* Ta4NiAl11 (#21), +1% biaxial strain parallel to (001): LDA calculated energy band gap 0.00 eV
* SnGeSi2O8 (#65), +1.6% biaxial strain parallel to (001), zero out-of-plane strain: RPBE+D3 CBM effective mass 0.27 m_0
* IrCo (#166), uniaxially strained by +2.4% along [0001], zero transverse strain: optB88-vdW electronic density of states near the Fermi level (within about 0.4 eV) 1.326 states/eV per atom, maximum atom-resolved spin moment 1.448 μB
* Sn4P3 (#166), +0.75% [11-20] uniaxial strain: MACE-MPA-0 (machine-learned potential) volume 23.7 Å3/atom
* CoAl2 (P-3m1), no spin: LDA length of lattice vector a 2.739 Å, cell parameter along the c axis 6.004 Å, mass per unit volume 4.807 g cm⁻³, mean nearest-neighbour (NN) spacing 2.400 Å
* GaI3, sheet: PBEsol electron affinity 4.52 eV
* Pt4Au3 (#160), +2% [0001] uniaxial strain: LDA length of lattice vector a 2.769 Å, cell parameter along the c axis 49.59 Å, mass per unit volume 20.75 g cm⁻³, mean nearest-neighbour (NN) spacing 2.769 Å, shortest center-to-vertex distance in the Pt coordination polyhedron 2.769 Å, longest Pt–neighbour distance in the first coordination sphere 2.872 Å
* Pb2ZrTiO6 (#38), +2% [100] uniaxial strain: MS2 calculated lowest direct bandgap 2.257 eV
* A15 V3Ge (Pm-3n), -3% biaxial strain in the (001) plane: r²SCAN+rVV10 electronic density of states near the Fermi level (within about 0.2 eV) 1.100 states/eV per atom
* TaSi5C6 (#156), -0.8% biaxial strain parallel to (11-20): LDA calculated energy band gap 0.00 eV
* WO3 (#221), -1% [001] uniaxial strain: PBEsol mass per unit volume 7.031 g cm⁻³, mean nearest-neighbour (NN) spacing 1.895 Å, shortest center-to-vertex distance in the W coordination polyhedron 1.885 Å, longest W–neighbour distance in the first coordination sphere 1.905 Å, avg. transverse strain ε_T 0.069 %; vs observed: unstrained WO3 (monoclinic, P21/c): density = 7.2 g/cm³
* alpha-MnTe (P63/mmc), on the lattice of CrTe: revTPSS electronic density of states near the Fermi level (within about 0.2 eV) 0.610 states/eV per atom, Fermi velocity averaged over the Fermi surface 4.174 10⁵ m/s, spin polarization near the Fermi level 7.93 %, maximum atom-resolved spin moment 3.998 μB; vs observed: unstrained MnTe (NiAs type, P63/mmc): ordered moment = 5 μB (for Mn)
* MoO3, two-dimensional crystal: GLLB-SC direction-averaged hole mass m_h (harmonic mean) 1.335 m_0
* TiRuIrAl (#99), -1.5% [001] uniaxial strain: PBEsol volume 13.7 Å3/atom
* MnN (#139): PW91 electronic density of states near the Fermi level (within about 0.4 eV) 0.508 states/eV per atom, maximum atom-resolved spin moment 2.872 μB; vs observed: MnN (θ, tetragonally distorted rocksalt, I4/mmm): ordered moment = 3.3 μB (for Mn, 298 K, neutron powder diffraction)
* TaAlN2 (P-6), on the lattice of TaVN2: PBE mean nearest-neighbour (NN) spacing 2.018 Å, mean first-shell distance at the Al site 2.061 Å
* Ba2SrHf3O9 (#123): MACE-MPA-0 (machine-learned potential) (remark: without LO-TO splitting) top zone-centre optical mode 785 1/cm
* tetragonal BaTiO3 (P4mm), +1.5% biaxial strain in the (100) plane: PBEsol volume 13.0 Å3/atom; vs observed: unstrained BaTiO3 (P4mm): volume = 12.81 Å³/atom (298 K, diffraction)
* HfMnGe (P-62m), +0.75% uniaxial strain along [0001]: PBEsol (remark: doubtful) net spin moment 0.68 μB per atom
* InGa3Se3S (#156), shear strain of +4.5% between the [11-20] and [0001] directions: PET-OMat-S+D3(BJ) (machine-learned potential) ΔE vs. the undeformed cell 1.403 meV atom⁻¹, shear component of the stress tensor 0.375 GPa
* PbCl2-type BaI2: PET-OMAD-S+D3(BJ) (machine-learned potential) volume 38.2 Å3/atom; vs observed: volume = 42.18 Å³/atom (diffraction)
* WMo2 (#164), -1.2% [0001] uniaxial strain: PBEsol lowest zone-center optical phonon frequency (negative if imaginary) 175.3 1/cm
* Li4SiCS6 (#5): PBEsol direction-averaged hole mass m_h (harmonic mean) 0.961 m_0
* AlN, +1% biaxial strain parallel to (0001): GW (G₀W₀@PBE) calculated energy band gap 5.42 eV; vs observed: unstrained AlN (wurtzite, P63mc): band gap = 6.2 eV (298 K)
* ordered Ge0.75Si0.25O2 (#10), -1.6% [001] uniaxial strain: PBE longest Ge–neighbour distance in the first coordination sphere 1.946 Å, avg. transverse strain ε_T 0.478 %
* BSb, two-dimensional crystal: PBE+D3(BJ) (remark: without LO-TO splitting) top zone-centre optical mode 711 1/cm
* t-Se: PBE mass per unit volume 4.527 g cm⁻³, mean nearest-neighbour (NN) spacing 2.406 Å, cell parameter along the c axis 5.055 Å, mean Se-site bond distance (CN = 2) 2.406 Å; vs observed: density = 4.81 g/cm³ (gray (metallic), hexagonal, 293 K), a = 4.364, c = 4.959 Å (trigonal A8, 298 K)
* PbNbO3 (#221): LDA electronic density of states near the Fermi level (within about 0.2 eV) 0.374 states/eV per atom
* GaAlAsSb (R3m): PET-MAD-S 1.6+D3(BJ) (machine-learned potential) Voigt–Reuss–Hill shear modulus 33.77 GPa, Hill-averaged Young's modulus 85.46 GPa, stiffness matrix element C11 110.9 GPa, stiffness matrix element C12 38.08 GPa, stiffness matrix element C13 30.96 GPa, stiffness matrix element C33 124.2 GPa
* HfGeSi2O8 (Pmmm), +3.6% uniaxial strain along [100]: PBE volume 9.9 Å3/atom
* CoPtPd2Ni4 (#99): EAM (force field) (remark: without LO-TO splitting) top zone-centre optical mode 282 1/cm
* ordered Hf0.6Ti0.4N (#166), -1% [11-20] uniaxial strain: PBE calculated energy band gap 0.00 eV